First-principles data

DFT-HSE06 run on Ga2Al2Te5Se [P1] finished: formation energy = -0.55 eV per atom
MACE-MPA-0 (machine-learned potential) run on Sr₂Co₃Ge [R3̄m, No. 166] finished: shear modulus (Hill average) = 28.55 GPa, Young's modulus (Hill average) = 75.83 GPa, elastic constant C11 = 132.4 GPa, elastic constant C12 = 59.02 GPa, elastic constant C13 = 52.28 GPa, elastic constant C33 = 86.95 GPa
DFT-HSE06 run on CdMg2O3 [P-3m1] finished: calculated band gap = 3.60 eV
DFT-r2SCAN run on InAl₃NSb₃ [R3m, No. 160] finished: formation energy = -0.18 eV per atom
DFT-PBEsol run on AuGaS₂ [Cc, No. 9] finished: bulk modulus = 32 GPa
DFT-r2SCAN run on magnesium metaphosphate [P3̄1m, No. 162] finished: hole mass (harmonic mean over directions) = 2.636 m_e
MACE-MPA-0 (machine-learned potential) run on CsRbCa₂Sb₂ [P4mm, No. 99] finished: shear modulus (Hill average) = 10.46 GPa, Young's modulus (Hill average) = 26.53 GPa, elastic constant C11 = 37.11 GPa, elastic constant C12 = 7.86 GPa, elastic constant C13 = 13.31 GPa, elastic constant C33 = 28.40 GPa
mBEEF run on YMn₂Si₂ [I4/mmm, No. 139], on the lattice of ScMn2Si2 finished: density of states within about 0.2 eV of the Fermi level = 0.513 states/eV per atom, spin polarisation near the Fermi level = -33.04 %, largest spin moment on one atom = 2.314 μB [measured: unstrained YMn2Si2 (I4/mmm): ordered moment = 2.4 μB (for Mn, 80 K, neutron powder diffraction)]
DFT (LDA) run on Ti₆IrSb [Pm3̄, No. 200] finished: volume = 15.6 Å³ per atom
SevenNet-0 (machine-learned potential) run on LaRu₂GeP [I4mm, No. 107], +1% biaxial strain in the (001) plane (remark: without LO-TO splitting) finished: highest zone-center phonon frequency = 336 cm⁻¹
PET-MAD-S 1.6 (machine-learned potential) run on Cd₂Sn₂AsBiSb₂ [C2, No. 5] finished: formation energy = -0.07 eV per atom
r2SCAN+D3(BJ) run on Sr3Bi2S4Te2 [R-3m] finished: hole mass (harmonic mean over directions) = 0.882 m_e
rSCAN run on B₄PBiSb₂ [R3m, No. 160] finished: volume = 17.1 Å³ per atom
DFT-PBEsol run on Ag₂Cu₂InSn [I4mm, No. 107], on the lattice of Pd2Cu2InSn finished: density of states within about 0.2 eV of the Fermi level = 0.286 states/eV per atom
HISS+SOC run on Cd2SnSe2S2 [Fmm2] finished: calculated smallest direct gap = 2.579 eV
TM run on CaSiAs₂ [I4̄2d, No. 122] finished: calculated smallest direct gap = 1.097 eV